| Crystal | Space group | Case | Method | Remark | Result | experiment |
|---|---|---|---|---|---|---|
| rhombohedral Bi2Se3 | - | 2D form, 3 layers thick | r2SCAN+D3(BJ) | - | ionization energy 5.79 eV | - |
| Zr2GeSi3O12 | P2 | - | DFT-r2SCAN | - | hole mass (harmonic mean over directions) 2.718 m_e; highest zone-centre vibration of the computed cell 1122 cm⁻¹ | - |
| AlGaIn2N4 | I-4 | - | r2SCAN+D3(BJ) | - | calculated band gap 1.39 eV | - |
| LiNbO3-type MgSiO3 (11-20) | - | film 7.3 angstroms in thickness | DFT-PBE | - | calculated band gap 3.55 eV | bulk MgSiO3 (enstatite, Pbca): band gap = 8.8 eV (300 K, normal-incidence specular reflectance) |
| Al2Ga2P3As (010) | Cm | film 7.9 angstroms in thickness | HSE06@PBE | - | calculated band gap 1.98 eV | - |
| orthorhombic tridymite (SiO2) | C2221 | - | MACE-MPA-0 (machine-learned potential) | - | volume 15.8 Å³/atom | volume = 15.08 Å³/atom (diffraction) |
| PtTe2 | - | P substituting for Te in a sheet, 7.14% P | PW91 | doubtful: the moment doesn't fit the electron count, so bands are partly filled on this k-mesh | net spin moment of the cell 0.500 μB; largest spin moment on one atom 0.076 μB | - |
| TiHf3N4 | Pmmm | W at the Hf position (site 1 of 2), 1/12 substitution | MACE-MPA-0 (machine-learned potential) | - | substitution energy 3.23 eV | - |
| AuK5PAs | P63mc | neutral Au vacancy, periodic cell with 32 atoms | DFT (LDA) | - | mean outward shift of the defect site's first shell of neighbours -0.210 Å; largest shift of a host atom 0.211 Å | - |
| rocksalt RbBr (110) | Fm-3m | film 19.4 angstroms in thickness | PBE0@PBE | - | electron affinity 1.07 eV | - |
| MgZn2-type CrBe2 (10-10) | - | film 3.6 angstroms in thickness | DFT (LDA) | doubtful | work function 4.79 eV | - |
| MoRu3 | P63/mmc | (0001) surface, 8.6 Å film | DFT-PBEsol | - | mean distance to the nearest neighbour 2.545 Å; distance between the film's outermost nuclei 6.344 Å; shortest distance between two atoms 2.534 Å | - |